How well do first-principles methods describe Ba2HgS5 (Pnma)?

Volume. Calculations give 26.7 Å³/atom with PBEsol, 27.2 Å³/atom with optB86b-vdW, 28.21 Å³/atom with HSE06, 27.85 Å³/atom with revTPSS, 28.11 Å³/atom with r2SCAN, 27.08 Å³/atom with vdW-DF3-opt2, 28.63 Å³/atom with PBE, 25.62 Å³/atom with LDA, 29.16 Å³/atom with BEEF-vdW, 29.98 Å³/atom with revPBE, 26.95 Å³/atom with HSEsol, 28.2 Å³/atom with PBE0, 27.71 Å³/atom with optB88-vdW and 26.74 Å³/atom with vdW-DF-cx. In the lab it is 27.67 Å³/atom (293 K, diffraction).